Simulation summary

[r2SCAN+D3(BJ)-ATM+SOC] SnZnS2 in Cm, No. 8, 2D form, 1 layer: electron effective mass = 0.35 mₑ
[HSE06] YAlN2 in Pna21, No. 33, lead at the yttrium position, 1 in 8: substitution energy E_sub = 5.52 eV
[HSE06] Sr3WO6 in P21/c, Mg substituting for Sr (8-fold site), 8.33% Mg: unit-cell edge length a = 5.781 angstrom, b lattice parameter = 5.979 angstrom, c lattice constant = 10.15 angstrom, mean distance between the dopant and its 8 nearest neighbours = 2.686 angstrom, volume change per atom = -2.090 %
[HSEsol+SOC] Y2CBr2 in R-3m, No. 166, 2D form, 1 layer: ionisation energy = 6.18 eV
[r2SCAN+D3(BJ)-ATM] FrOsF6 in R-3, No. 148, (11-20) surface plane, 12.1 Å film (remark: doubtful: it includes the strain energy of another functional's geometry): surface formation energy = 0.15 J/m2
[HSE06] chalcopyrite MgSiAs2, calcium at the magnesium position, 1 in 16: calculated maximum bandgap in the neighbourhood of the Fermi energy = 1.836 eV, calculated HOMO-LUMO gap = 1.836 eV; vs observed: undoped MgSiAs2 (I-42d): band gap 1.83 eV
[N12] BaCu2InS4 in I-42m, No. 121: mean atomic volume = 21.6 Å³ per atom
[HSE06] Y3O in P6322, neutral N interstitial, 24-atom cell, Y-rich (remark: doubtful: it includes the strain energy of another functional's geometry): ΔEf = -3.21 eV
[rVV10] hexagonal HgO, iridium at the mercury position, 16.7% Ir: calculated HOMO-LUMO gap = 0.000 eV
[PBEsol] Pt2AuCu5 in I4/mmm: DOS near EF (about ±0.4 eV) = 0.436 states/eV per atom
[PBEsol] Y2SSeH2 in P-3m1, No. 164, (11-20) surface plane, 3.8 Å film: ionisation energy = 5.57 eV
[r2SCAN+SOC] Sr2PdGe2 in C2/m, No. 12 (remark: doubtful: it includes the strain energy of another functional's geometry): formation enthalpy = -0.74 eV per atom
[PBEsol] Cu2SnTe3 in Cm, Au substituting for Cu, 1 in 10: DOS near EF (about ±0.4 eV) = 0.245 states/eV per atom
[r2SCAN] Ni2Zn2Ge in P-3m1, No. 164, (10-10) surface plane, 13.6 Å film: calculated energy gap = 0.00 eV
[r2SCAN] Pt3NiCuAl3 in R3, Pd substituting for Ni, 1 in 4: DOS near EF (about ±0.4 eV) = 0.393 states/eV per atom
[HSE06] RbNdS2 in R-3m: maximum local spin moment = 2.834 μB